Formula; Space group; System; lab value; Theory; Remark; Result
Ga2TeSe; R3m; -3.6% biaxial strain in the (0001) plane; GaTe0.5Se0.5 (alloy, monoclinic, C2/m): band gap 1.8 eV (nanostructure, photoluminescence); GW (G0W0@PBEsol); -; computed band gap 1.40 eV
monoclinic Sc2InN3; C2/m; -; -; DFT (LDA); -; "shortest N–X distance (X in the first shell) 2.163 Å; distance from N to its farthest first-shell neighbor 2.347 Å"
monoclinic PdNi3Si4; Pm; [001] axis strained by +2%, remaining dimensions unchanged; -; GFN1-xTB (tight binding); doubtful: it relaxed to a cell whose proportions differ from the given one's by over 8%; "total energy per atom referenced to zero strain 2.424 meV atom⁻¹; tension-positive uniaxial stress 2.412 GPa"
rhombohedral KYF2I2; R3m; -; -; PBE+D3(BJ); -; computed band gap 0.45 eV
PbSi4C4Sn; Imm2; -; -; DFT-PBE; -; "D_calc 5.670 g cm⁻³; average nearest-neighbor distance 2.044 Å; cell length a 3.163 Å; b-axis length 18.68 Å; lattice constant c 4.820 Å; average of the 2 shortest interatomic distances from the Pb site 2.744 Å"
tetragonal ordered Cs0.6Rb0.4Br0.4I0.6; I4/mmm; -; -; DFT-PBEsol; -; "direction-averaged hole mass mh (harmonic mean) 1.082 m_0; polycrystalline shear modulus in the Voigt-Reuss-Hill approximation 5.15 GPa; isotropic Young's modulus in the Voigt–Reuss–Hill (VRH) scheme 13.39 GPa; c11 17.96 GPa; c12 12.57 GPa"
trigonal In2GaSb3; P3m1; -1% [0001] uniaxial strain; -; DFT-PBE; -; V/N 34.5 Å^3/atom
orthorhombic GeSi2N4; Imma; -; -; DFT-PBE; -; "cell length a 5.623 Å; b-axis length 5.642 Å; lattice constant c 7.966 Å; D_calc 4.858 g cm⁻³; average nearest-neighbor distance 1.838 Å; shortest N–X distance (X in the first shell) 1.787 Å"